gamma-CsPbI3 [Pnma] was studied in PBEsol, where its formation energy equals -1.0 eV/atom. In experiments on CsPbI3 (Pnma), the formation enthalpy is -538.9 kJ/mol (solution calorimetry in DMSO).

lanthanum cobalt germanide (LaCoGe3) [I4mm] was studied in optB86b-vdW, where its spin moment of Co equals 0.00 μB.

Within r²SCAN0, strontium dihydroxide [Pnma] is found to have a volume of 12 Å³/atom.

Within PBE, the Rh-Ti-Sn compound Rh2TiSn [I4/mmm] is found to have a volume of 16 Å³/atom.

Within PBE, antifluorite sodium monoxide is found to have a formation energy of -1.2 eV/atom. In the lab, it shows a formation enthalpy of -414.22 kJ/mol (298.15 K).

dipotassium peroxide [Cmce] was studied in PBE+D3, where its calculated band gap equals 2.5 eV.

inverse spinel NiFe2O4 [Imma] was studied in vdW-DF2, where its net magnetic moment equals 0.3 μB/atom. Experiment gives NiFe2O4 (inverse spinel, Fd-3m) a saturation moment per atom of 0.329 μB (0 K).

monoclinic caesium dihydrogen phosphate [P21/m] was studied in r²SCAN0, where its isotropic shear modulus equals 11.0 GPa, its isotropic Young's modulus equals 28.8 GPa, its isotropic Poisson's ratio equals 0.304, its elastic constant C11 equals 85.1 GPa, its elastic constant C12 equals 12.8 GPa and its elastic constant C13 equals 10.1 GPa.